We ran r2SCAN meta-GGA on AlRhNi (P3m1, trigonal) and found that its volume per atom is 12.7 Å³ per atom. We ran r2SCAN meta-GGA on wurtzite zinc selenide and found that its volume per atom is 22.6 Å³ per atom. As measured, ZnSe (P63mc) has a volume of 22.39 Å³/atom (diffraction). When hcp scandium (P63/mmc, hexagonal) is calculated with WC, the volume per atom is 23.6 Å³ per atom. When it is measured, the volume is 24.97 Å³/atom (diffraction). When TaAlC2 (R-3m, rhombohedral) is calculated with DFT (PBEsol), the volume per atom is 10.3 Å³ per atom. We ran r2SCAN meta-GGA on phi-In2Ag (I4/mcm, tetragonal) and found that its volume per atom is 22.5 Å³ per atom. Experiment gives it a volume of 22.17 Å³/atom (diffraction). When CuIr3 (P-6m2, hexagonal) is calculated with r2SCAN meta-GGA, the volume per atom is 13.7 Å³ per atom. We ran PET-OMat-S (machine-learned potential) on boron nitride (F-43m, cubic) (under 16 GPa) and found that its volume per atom is 5.7 Å³ per atom. Measurements on BN (F-43m) at ambient pressure find a volume of 5.91 Å³/atom (diffraction). When lithium oxide (Fm-3m, cubic) (under 6 GPa) is calculated with rigid-ion Morse (force field), the volume per atom is 7.9 Å³ per atom. Experimentally, Li2O (Fm-3m) at ambient pressure has a volume of 8.19 Å³/atom (diffraction). When Fe3Ag (Pm-3m) is calculated with DFT (PBEsol), the volume per atom is 12.6 Å³ per atom. When copper (under 6 GPa) is calculated with SCAN, the volume per atom is 11.0 Å³ per atom. Experimentally, Cu (Fm-3m) at ambient pressure has a volume of 11.50 Å³/atom (diffraction). When B20 AlPt (P213, cubic) (under 7.5 GPa) is calculated with DFT (PBEsol), the volume per atom is 13.9 Å³ per atom. When AlB2-type hafnium diboride (P6/mmm, hexagonal) (under 7.5 GPa) is calculated with DFT (PBE), the volume per atom is 9.7 Å³ per atom. Measurements on HfB2 (P6/mmm) at ambient pressure find a volume of 9.90 Å³/atom (diffraction). We ran r2SCAN meta-GGA on Ge2SiC (P-4m2, tetragonal) ((001) in-plane biaxial strain of -1.5%) and found that its volume per atom is 16.1 Å³ per atom. When α-Zr (P63/mmc) (+2% biaxial strain in the (0001) plane) is calculated with EAM (force field), the volume per atom is 23.9 Å³ per atom. In experiments on unstrained Zr (P63/mmc), the volume is 23.28 Å³/atom (diffraction). We ran r2SCAN meta-GGA on Ag (Fm-3m) (at 6 GPa) and found that its volume per atom is 16.5 Å³ per atom. In experiments on Ag (Fm-3m) at ambient pressure, the volume is 17.05 Å³/atom (293 K, diffraction). When epsilon-Ti2N (P42/mnm) is calculated with PET-OMat-S (machine-learned potential), the volume per atom is 12.4 Å³ per atom. When it is measured, the volume is 12.37 Å³/atom (diffraction). We ran r2SCAN meta-GGA on WSiC2 (P63mc) and found that its volume per atom is 11.6 Å³ per atom. When wurtzite ZnO (P63mc) is calculated with rigid-ion Morse (force field), the volume per atom is 11.6 Å³ per atom. Measurements on ZnO (P63mc) find a volume of 11.90 Å³/atom (293 K, diffraction). We ran PET-OMat-S (machine-learned potential) on CaCuP (P63/mmc) and found that its volume per atom is 18.5 Å³ per atom. We ran DFT (PBEsol) on wurtzite aluminum phosphide (P63mc, hexagonal) and found that its volume per atom is 20.4 Å³ per atom. When HfTa3C4 (P4/mmm, tetragonal) is calculated with PET-OMAD-S (machine-learned potential), the volume per atom is 11.2 Å³ per atom. When LiKTe (P4/nmm, tetragonal) is calculated with PET-OMat-S (machine-learned potential), the volume per atom is 30.4 Å³ per atom. Experiment gives it a volume of 30.12 Å³/atom (diffraction). When cubic Ti3Sb is calculated with DFT (PBEsol), the volume per atom is 17.1 Å³ per atom. Experiment gives it a volume of 17.76 Å³/atom (diffraction). When Cu2AgRu (P4/mmm, tetragonal) is calculated with r2SCAN meta-GGA, the volume per atom is 13.5 Å³ per atom. We ran MS2 on Cs2AgBiBr6 (Fm-3m) (at 3 GPa) and found that its volume per atom is 33.0 Å³ per atom. When PdCdF6 (R-3) is calculated with DFT (PBEsol), the volume per atom is 13.6 Å³ per atom. In experiments on it, the volume is 13.40 Å³/atom (diffraction). We ran PET-OMat-S (machine-learned potential) on antifluorite Na2Se (Fm-3m) and found that its volume per atom is 26.8 Å³ per atom. In experiments on it, the volume is 26.31 Å³/atom (diffraction). We ran r2SCAN meta-GGA on Al5RhTa2 (P4/mmm, tetragonal) and found that its volume per atom is 15.6 Å³ per atom. We ran PET-OMAD-S (machine-learned potential) on HgCdY2 (P4/mmm, tetragonal) and found that its volume per atom is 24.8 Å³ per atom. We ran DFT-LDA on 2H-CuInO2 (P63/mmc) (at 4 GPa) and found that its volume per atom is 12.9 Å³ per atom. In the lab, CuInO2 (R-3m) at ambient pressure shows a volume of 13.60 Å³/atom (diffraction). We ran DFT (PBE) on B2 YZn (Pm-3m, cubic) and found that its volume per atom is 23.1 Å³ per atom. Measurements on YZn (Pm-3m) find a volume of 22.56 Å³/atom (diffraction). We ran DFT-LDA on CsCl-type InLa (Pm-3m, cubic) and found that its volume per atom is 28.5 Å³ per atom.